DFT results

Calculations on Cs2HgGeSe4 (space group #121) (-3.6% uniaxial strain along [110]) with PET-OMAD-S (machine-learned potential) yield an average volume per atom of 31.0 Å3/atom.
With r2SCAN, we obtain for Al3AsSb2 (space group #44) an effective mass of electrons of 0.36 mₑ.
With HSE06, we obtain for Ta3NbRh4In2 (space group #38) a theoretical electronic band gap of 0.00 eV.
Calculations on BaCaCO3F2 (space group #194) with r2SCAN yield an effective mass of electrons of 1.09 mₑ.
Calculations on C38-type MnAlGe (+1% uniaxial strain along [001]) with vdW-DF-cx yield a total magnetic moment per atom of 0.70 μB per atom. In experiments on unstrained MnAlGe (Cu2Sb type, P4/nmm), the saturation moment per atom is 0.567 μB.
Calculations on NaGaSe2 (space group I-42d) with PET-MAD-S 1.6 (machine-learned potential) yield an average volume per atom of 26.5 Å3/atom.
With r2SCAN, we obtain for Mn3CdTe4 (space group P-43m) (remark: not the ground state) a maximum zone-centre vibrational frequency of the computational cell of 185.9 cm-1, a maximum site-projected spin moment of 4.609 Bohr magnetons and an alloy formation enthalpy from the F-43m parent compounds CdTe and MnTe of -7.939 meV per atom.
With r2SCAN, we obtain for LiInSe2 (space group #122) (on the lattice of LiGaSe2) a static ε_r of 8.1. Experiment gives unstrained LiInSe2 (orthorhombic, Pna21) a static permittivity of 8.5.
Calculations on MgLaZn (space group #189) with BEEF-vdW yield a formation energy of -0.28 eV per atom.
With r2SCAN, we obtain for TaNbMo8 (space group Cmmm) a density of electronic states g(E) within roughly 0.4 eV on either side of the Fermi level of 0.481 states/eV per atom, a maximum zone-centre vibrational frequency of the computational cell of 270.3 cm-1 and an alloy formation enthalpy from the I4/mmm parent compounds TaMo4 and NbMo4 of 0.326 meV per atom.
With PET-MAD-S 1.6+D3(BJ) (machine-learned potential), we obtain for BiRhBr6 (space group #5) a polycrystalline shear modulus in the Voigt-Reuss-Hill approximation of 7.70 GPa, a Hill-averaged Young's modulus of 19.70 GPa and a Voigt-Reuss-Hill Poisson ratio ν_VRH of 0.280.
Calculations on 3R-WS2 (space group #160) (+1% uniaxial strain along [11-20]) with r2SCAN+D3(BJ) yield an average volume per atom of 18.1 Å3/atom. In the lab, unstrained WS2 (R3m) shows a volume of 17.74 Å³/atom (diffraction).
Calculations on SrSbO3 (space group R-3) with BEEF-vdW yield a formation energy of -2.11 eV per atom.
Calculations on Ga3As2Sb (space group #8) with LDA yield a theoretical electronic band gap of 0.00 eV.
Calculations on ZnSc2InN (space group #123) with HSE06 yield a lowest optical phonon frequency at Γ (imaginary shown as negative) of 44.87 cm-1.
Calculations on NbTi2MoB4 (space group #38) (on the lattice of NbW2MoB4) with r2SCAN+D3(BJ) yield a density of electronic states g(E) within roughly 0.2 eV on either side of the Fermi level of 0.286 states/eV per atom.
With PBEsol, we obtain for Cs2ScAlTe4 (space group #5) (+1% biaxial strain in the (001) plane) (remark: without LO-TO splitting) a top zone-centre optical mode of 336 cm-1.
With PET-OMat-S (machine-learned potential), we obtain for In6GaP3As4 (space group R3m) (remark: without LO-TO splitting) a top zone-centre optical mode of 327 cm-1.
Calculations on V2Se5 (space group #11) with rVV10 yield a total magnetic moment per atom of 0.17 μB per atom.
Calculations on KNaIn2I4 (space group #10) with r2SCAN yield a reciprocal of the direction-averaged inverse hole effective mass of 0.802 mₑ.
With HSE06+D3(BJ), we obtain for Ga2Al2Te5S (space group Cm) (remark: doubtful: this method may have relaxed the cell to another structure than the given one) an average volume per atom of 25.9 Å3/atom.
Calculations on Ti2WNbC4 (space group #99) with HISS yield a density of electronic states g(E) within roughly 0.2 eV on either side of the Fermi level of 0.257 states/eV per atom.
Calculations on ScCu4In (space group F-43m) with PET-OMAD-S (machine-learned potential) yield a formation energy of -0.29 eV per atom.
Calculations on HfCu2Zn (space group #123) (on the lattice of HfIr2Zn) with r2SCAN yield a density of electronic states g(E) within roughly 0.2 eV on either side of the Fermi level of 0.790 states/eV per atom, a free-carrier plasma energy averaged over all directions of 5.820 eV, a basal-plane Drude plasma energy ħω_p of 5.062 eV, a c-axis Drude plasma frequency of 7.096 eV, a direction-averaged ρλ of 7.912 10⁻¹⁶ Ω m² and a (ρλ)_ab of 9.381 10⁻¹⁶ Ω m².
With r2SCAN, we obtain for LiCdPO4 (space group #82) a formation energy of -2.23 eV per atom.
Calculations on BiGa3S2Te4 (space group #160) with rVV10 yield a lowest optical phonon frequency at Γ (imaginary shown as negative) of -68.50 cm-1.
Calculations on Hf2TaSe4Te2 (space group #156) (+1% uniaxial strain along [1-100], other dimensions held) with r2SCAN+D3(BJ) yield a lowest optical phonon frequency at Γ (imaginary shown as negative) of 17.23 cm-1.
With PBEsol, we obtain for AlB3SbAs3 (space group #6) (remark: without LO-TO splitting) a top zone-centre optical mode of 651 cm-1.
With HSE03, we obtain for Zn3Pt6CoNi2 (space group #12) (remark: doubtful) an average volume per atom of 14.0 Å3/atom.
With rMS-RPBEl, we obtain for Hf4Nb4Ni3Pd (space group I4mm) (remark: doubtful: it includes the strain energy of another functional's geometry) a formation energy of -0.26 eV per atom.
Calculations on Ta2Ru3Al (space group #65) with r2SCAN yield an average volume per atom of 14.9 Å3/atom.
Calculations on ordered Sn0.25Si0.75 (space group #156) (at 1 GPa) with HSE06 yield a theoretical direct gap E_g,dir of 0.717 eV.